Calculated properties

Calculations on N-site As in tetragonal ordered Ga0.25Al0.75N (space group I-42m, no. 121) (1 of 20 replaced) with GGA-PBEsol (remark: doubtful: the cell isn't fully relaxed) yield a computed widest band gap in the vicinity of the Fermi level of 2.118 eV and a computed E_LUMO − E_HOMO of 2.118 eV. Experiment gives Ga0.25Al0.75N (alloy, wurtzite, P63mc) a band gap of 5.25 eV (film, 300 K, deep-UV photoluminescence). With HSE, we obtain for tetragonal Al5 Ru1 Ti1 (space group P4/mmm, no. 123) an average DOS within approximately ±0.4 eV of the Fermi level of 0.318 states/eV per atom.